Simulation summary

Ba3Cd2Sb4 [C2/m]
functional: DFT-PBEsol
highest zone-centre vibration of the computed cell: 168.9 cm⁻¹

wolframite-type InVO4 [P2/c], at 3 GPa
functional: DFT-PBEsol
static dielectric constant: 33.9

Ca6SeTe5 [C2/m]
functional: DFT-HSE06
volume: 31.4 Å³ per atom

BMg3N3 [P63/m]
functional: DFT-HSE06
remark: doubtful: it includes the strain energy of another functional's geometry
energy relative to the P4/mmm structure: -39.95 meV/atom

PdPt2Sb2 [R-3m], uniaxial strain ∥ [1-100]: +2%
functional: PET-OMat-S (machine-learned potential)
remark: without LO-TO splitting
highest zone-center phonon frequency: 172 cm⁻¹

GeI4In2 [C2/m]
functional: DFT-PBEsol
remark: without LO-TO splitting
highest zone-center phonon frequency: 131 cm⁻¹

Al3AsGaN3 [P3m1]
functional: PET-OMAD-S (machine-learned potential)
remark: without LO-TO splitting
highest zone-center phonon frequency: 699 cm⁻¹

anti-Ruddlesden-Popper OSb2Sr4 [I4/mmm]
functional: DFT-r2SCAN
elastic constant C13: 23.84 GPa
elastic constant C33: 79.34 GPa
elastic constant C44: 27.09 GPa
Poisson's ratio (Hill average): 0.221
longitudinal speed of sound in a polycrystal: 4.282 km/s
transverse speed of sound in a polycrystal: 2.562 km/s

MgO6P2 [P-31m]
functional: DFT-PBEsol
theoretical smallest direct gap: 6.298 eV

BaN3V [Cmcm]
functional: DFT-r2SCAN
lowest optical phonon at the zone centre (negative if imaginary): -386.2 cm⁻¹

Sn6SiO8 [F-43m], at 5 GPa
functional: DFT-HSE06
volume: 16.9 Å³ per atom
experiment: Sn6SiO8 (P63mc) at ambient pressure: volume 18.77 Å³/atom (diffraction)

O5SnW [Amm2]
functional: DFT-r2SCAN
remark: doubtful
lowest optical phonon at the zone centre (negative if imaginary): -237.7 cm⁻¹